Calculations on Ir$_5$Ni$_3$Ge$_4$ (Pmm2) (pressurized to 6 GPa) with PBEsol yield a cell length a of 3.958 Å, a b lattice parameter of 5.272 Å, a c lattice constant of 7.543 Å, a ρ of 15.06 g/cm³, an avg. NN distance r$_{NN}$ of 2.432 Å and a shortest center-to-vertex distance in the Ni coordination polyhedron of 2.297 Å.
Calculations on CrTiNbN$_3$ (P3m1) ((11-20) biaxial strain, ε = +2%) with PBEsol yield a cell length a of 3.041 Å, a c lattice constant of 7.368 Å, a ρ of 6.723 g/cm³, an avg. NN distance r$_{NN}$ of 2.091 Å, a shortest center-to-vertex distance in the N coordination polyhedron of 2.052 Å and a largest N–ligand distance in the first coordination shell of 2.221 Å.
With PBE, we obtain for Hf2TiC3 (P-3m1) (+0.75% biaxial strain in the (0001) plane) a cell length a of 3.250 Å, a c lattice constant of 7.832 Å, a ρ of 10.22 g/cm³, an avg. NN distance r$_{NN}$ of 2.274 Å, a shortest center-to-vertex distance in the Ti coordination polyhedron of 2.239 Å and a largest Ti–ligand distance in the first coordination shell of 2.239 Å.
With PBEsol, we obtain for RuNi$_3$Ge$_4$ (Pm) (+3.6% [001] uniaxial strain) a cell length a of 5.486 Å, a b lattice parameter of 3.154 Å, a c lattice constant of 6.322 Å, a ρ of 8.615 g/cm³, an avg. NN distance r$_{NN}$ of 2.370 Å and a shortest center-to-vertex distance in the Ni coordination polyhedron of 2.340 Å.
With r2SCAN, we obtain for BaMnF$_4$ (barium manganese fluoride) (Cmc2$_1$) (AFM, alternating (001) planes) a cell length a of 4.250 Å, a b lattice parameter of 15.01 Å, a c lattice constant of 5.938 Å, a ρ of 4.704 g/cm³ and an avg. NN distance r$_{NN}$ of 2.172 Å. Measurements on BaMnF4 (Cmc21) find a = 4.237, b = 15.17, c = 6.021 Å (296 K, diffraction, on the paper's own axes) and a density of 4.66 g/cm³ (single crystal, X-ray density, single-crystal X-ray diffraction).
With PBE, we obtain for ordered Cd$_{0.5}$Hg$_{0.5}$S (P-4m2) a cell length a of 4.219 Å, a c lattice constant of 5.944 Å, a ρ of 5.920 g/cm³ and an avg. NN distance r$_{NN}$ of 2.574 Å.
Calculations on MnFe3 (Pm-3m) with PBEsol (remark: doubtful) yield a cell length a of 3.416 Å, a ρ of 9.269 g/cm³, an avg. NN distance r$_{NN}$ of 2.415 Å, a shortest center-to-vertex distance in the Mn coordination polyhedron of 2.415 Å and a largest Mn–ligand distance in the first coordination shell of 2.415 Å.
With PBE, we obtain for calcite-type scandium borate (pressurized to 3 GPa) a cell length a of 4.782 Å, a c lattice constant of 15.31 Å, a ρ of 3.410 g/cm³, an avg. NN distance r$_{NN}$ of 1.534 Å, a shortest center-to-vertex distance in the O coordination polyhedron of 1.385 Å and a largest O–ligand distance in the first coordination shell of 1.385 Å. When ScBO3 (R-3c) at ambient pressure is measured, a = 4.754, c = 15.277 Å (powder, X-ray diffraction at ambient conditions). When ScBO3 (calcite, R-3c) at ambient pressure is measured, the density is 3.47 g/cm³ (X-ray).